LDA gives LiNO3 (space group R-3c) a computed energy band gap of 3.12 eV.

LDA predicts that PtSSe (space group P6_3mc) has a computed energy band gap of 0.00 eV.

LAK gives AgBeSb (space group P63mc) an average volume per atom of 21.2 Å³ per atom.

PET-OMAD-S (machine-learned potential) predicts that PbSiGe2 (space group P-4m2) (P222 order) has an energy relative to the P-4m2 ordering of -0.154 meV atom⁻¹.

PBEsol predicts that ordered Al0.75In0.25 (space group I4/mmm) (-1% isotropic strain within the (001) plane) (remark: doubtful: the k-mesh, or the interpolation on it, may be too coarse) has a strain energy per atom of 0.657 meV atom⁻¹ and an average of the two in-plane principal stresses (tension taken as positive) of -0.678 GPa.

As measured, HfZrSi2O8 (alloy, I41/amd) has a highest zone-centre phonon of 1014 cm⁻¹ (Raman spectroscopy). r2SCAN predicts that HfZrSi2O8 (space group Cm) (remark: without LO-TO splitting) has a highest-frequency Γ mode without LO–TO splitting of 953 cm-1.

optB86b-vdW predicts that Sn2CS (space group P63/mmc) has a density of states within about 0.2 eV of the Fermi energy of 0.316 states/eV per atom.

LDA predicts that SrCaZr2O6 (space group Imm2) has an E_form of -3.66 eV atom⁻¹.

PBEsol predicts that MgCdZnO3 (space group P3m1) (-1% isotropic strain within the (0001) plane) has a unit cell dimension a of 3.068 Å, a lattice constant c of 7.763 Å, a theoretical density of 6.563 g/cm3, an average nearest-neighbor distance ⟨dNN⟩ of 2.156 Å, a smallest first-neighbour distance of magnesium of 2.111 Å and a maximum distance from Mg to its first-shell neighbors of 2.125 Å.

r2SCAN gives Sn2PbSi5 (space group Cmm2) (+2% isotropic strain within the (001) plane) a density of states within about 0.2 eV of the Fermi energy of 0.039 states/eV per atom, a strain energy per atom of 6.983 meV atom⁻¹ and an average of the two in-plane principal stresses (tension taken as positive) of 2.144 GPa.

PET-OMat-S (machine-learned potential) predicts that ordered W0.5Mo0.5 (space group Cmmm) (-2% isotropic strain within the (010) plane) (remark: without LO-TO splitting) has a highest-frequency Γ mode without LO–TO splitting of 255 cm-1.

PBE gives rutile MoO2 a degree of spin polarisation around EF of 42.67 % and a maximum local spin moment of 1.648 Bohr magnetons.

r2SCAN gives RuCo4Si10 (space group Immm) (+1.5% isotropic strain within the (001) plane) a density of states within about 0.4 eV of the Fermi energy of 0.390 states/eV per atom.

EAM (force field) gives Co3PdPt3 (space group R3) a K0 of 246 GPa.

PBEsol gives Sr3AlNbO7 (space group I4mm) (+0.5% isotropic strain within the (001) plane) (remark: doubtful: the gap is so narrow that the bands may be crossed or inverted) a computed direct band gap of 0.606 eV.

Experimentally, In0.4Ga0.6N (alloy, P63mc) has a band gap of 2.05 eV (film, optical transmission). PBEsol gives ordered In0.4Ga0.6N (space group R-3m) a computed direct band gap of 0.772 eV.

PBE+D2 gives MnCl2 (space group C2/m) a magnetic moment of 0.00 Bohr magnetons per atom.

PBE gives W3Pd8Ni12Si6 (space group Fm-3m) an average volume per atom of 13.2 Å³ per atom.

PBE+U predicts that thortveitite-type Mn2V2O7 (+3% biaxial strain in (100), no Poisson relaxation) has a magnetic moment of 0.91 Bohr magnetons per atom.

In the lab, MnSe2 (P-3m1) shows a saturation moment per atom of 1.3 μB (monolayer, film, approximate, MBE-grown on GaSe-seeded GaAs). LDA gives MnSe2 (space group Pa-3) a magnetic moment of 0.34 Bohr magnetons per atom.

r²SCAN+D3(BJ) predicts that TlGaSeTe (space group R3m) (remark: doubtful) has a lattice constant c of 25.00 Å.

rVV10 predicts that a nanosheet of Bi2Ga2As3Br3 (remark: doubtful) has an EA of 5.02 eV.

optB88-vdW predicts that a nanosheet of Hf3S5Se (remark: doubtful) has an ionization potential of 6.21 eV.

Experimentally, BaTiO3 (Pm-3m) has a band gap of 3.41 eV (thermal gap from high-temperature equilibrium conductivity (above 600 C), conductivity minimum vs PO2). B3LYP gives cubic BaTiO3 (space group Pm-3m) a computed energy band gap of 3.36 eV.